DFT results

| Compound | Space group | Case | Theory | Remark | Result | expt. |
|---|---|---|---|---|---|---|
| ScSbSeTe₂ | - | 2D sheet | DFT-HSE06 | - | calculated band gap 1.3 eV | - |
| wurtzite GaP | P63mc | - | DFT (LDA) | - | atomic volume 20 Å3/atom | GaP (F-43m): volume 20.24 Å³/atom (diffraction) |
| GaAl₃P₃As | No. 160 | +2% [0001] uniaxial strain | DFT-PBEsol | - | hole effective mass m_h* harmonically averaged over directions 0.292 m0; strain energy per atom 3.662 meV per atom; σ (uniaxial, tension positive) 2.852 GPa | - |
| PbTiN2 | R-3m | - | PET-OMat-S (machine-learned potential) | - | isotropic shear modulus μ (Hill approximation) 80.62 GPa; VRH Young's modulus 204.7 GPa; single-crystal elastic constant C11 286.4 GPa; single-crystal elastic constant C12 89.00 GPa; single-crystal elastic constant C13 74.76 GPa; single-crystal elastic constant C33 281.7 GPa | - |
| VTi₂Si₆ | No. 69 | - | DFT-PBE | - | ρ 4.187 g/cm³; average distance from each atom to its closest neighbor 2.603 Å; a-axis length 4.525 Å; cell length b 8.126 Å; cell parameter along the c axis 13.60 Å; average Ti-site bond length (10 nearest neighbors) 2.663 Å | - |
| BaSi | Cmcm | at 0.5 GPa | DFT-PBEsol | without LO-TO splitting | highest Γ-point phonon frequency 350 cm-1 | - |
| WMoN2F2 | P-6m2 | - | PBE+D3(BJ) | - | calculated band gap 0.0 eV | - |
| CdZn₄S₅ | No. 160 | - | DFT-PBEsol | - | heat of formation -0.8 eV per atom | - |
| AgY₂Ge₂ | No. 127 | +2% (100) biaxial strain, out-of-plane dimension fixed | DFT-r2SCAN | - | calculated band gap 0.0 eV | - |
| Sn₂PbSi | No. 160 | - | PET-OMat-S (machine-learned potential) | - | frequency of the lowest Γ-point optical mode (negative values denote imaginary frequencies) 27.44 cm-1 | - |
| PdTeSe | No. 156 | - | DFT-r2SCAN | - | DOS within ~0.2 eV of E_F 0.464 states/eV per atom | - |
| paraelectric LiNbO3 | R-3c | -3% biaxial strain in the (0001) plane | DFT-PBEsol | - | strain along the (0001) plane normal 2.459 % | - |
| ScInN₂ | No. 166 | +1.6% axial strain along [0001] at fixed cross-section | PET-MAD-S 1.6 (machine-learned potential) | - | strain energy per atom 3.658 meV per atom; σ (uniaxial, tension positive) 5.990 GPa | - |
| Fe₂CoNi | No. 123 | -0.5% [001] uniaxial strain | DFT (LDA) | - | atomic volume 11 Å3/atom | - |
| CuSn₄AuBi₄ | No. 5 | (001) biaxial strain, ε = +1.6% | SevenNet-0 (machine-learned potential) | - | atomic volume 28 Å3/atom | - |
| Pb₂Ge₅Si₅ | No. 6 | - | DFT-PBEsol | - | atomic volume 24 Å3/atom | - |
| WAs | No. 109 | - | DFT-PBE | - | atomic volume 17 Å3/atom | - |
| bcc zirconium | - | pressurized to 1 GPa | rSCAN | - | DOS within ~0.2 eV of E_F 1.717 states/eV per atom; average v_F 4.185 10⁵ m/s | - |
| LaNi4Cu2Al6 | Immm | - | DFT-PBE | - | heat of formation -0.5 eV per atom | - |
| Ta₂Si₄CGe₅ | No. 156 | - | DFT-r2SCAN | doubtful: it relaxed to a cell whose proportions differ from the given one's by over 8% | calculated band gap 0.0 eV | - |
| YScInN₃ | No. 44 | - | DFT (LDA) | - | bulk modulus 194 GPa | - |
| GeSb₂S₄ | No. 119 | pressurized to 4 GPa | DFT (LDA) | - | calculated band gap 0.0 eV | - |
| tetragonal hafnium oxide | - | - | DFT-PBEsol | - | isotropic shear modulus μ (Hill approximation) 77.93 GPa; VRH Young's modulus 207.8 GPa; single-crystal elastic constant C11 402.4 GPa; single-crystal elastic constant C12 244.9 GPa; single-crystal elastic constant C13 70.79 GPa | HfO2 (P21/c): shear modulus 109.2 GPa (powder, sonic resonance at room temperature); HfO2 (monoclinic, P21/c): Young's modulus 246 GPa (ceramic, 298 K) |
| 15R-silicon carbide | No. 160 | strained +1.5% in shear between [0001] and [11-20] | DFT-PBEsol | - | average distance from each atom to its closest neighbor 1.882 Å; minimum first-shell coordination distance d_min of Si 1.881 Å; largest Si–ligand distance in the first coordination shell 1.895 Å | - |
| ilmenite zinc metastannate | - | - | DFT-PBE | - | atomic volume 12 Å3/atom | - |
| Cu₃Rh | No. 166 | - | MACE-MPA-0 (machine-learned potential) | - | bulk modulus 152 GPa | - |
| LiBiCl₆ | No. 148 | +2% axial strain along [0001] at fixed cross-section | HSE06+D3(BJ) | - | calculated band gap 1.8 eV | - |
| Fe₃Co₃Pt₂ | No. 47 | - | DFT (LDA) | doubtful: it includes the strain energy of another functional's geometry | heat of formation 0.0 eV per atom | - |
| SnGeCS | R3m | - | DFT-r2SCAN | - | DOS within ~0.2 eV of E_F 0.249 states/eV per atom; average v_F 7.409 10⁵ m/s | - |
| selenium disulfide | No. 5 | - | GW (G0W0 from PBE) | - | calculated direct band gap 2.435 eV | - |
| PbSi2N4 | P21/m | - | GFN1-xTB (tight binding) | - | atomic volume 14 Å3/atom | - |
| Pb₂SnTiO₆ | No. 25 | - | HSEsol | - | calculated direct band gap 3.011 eV | - |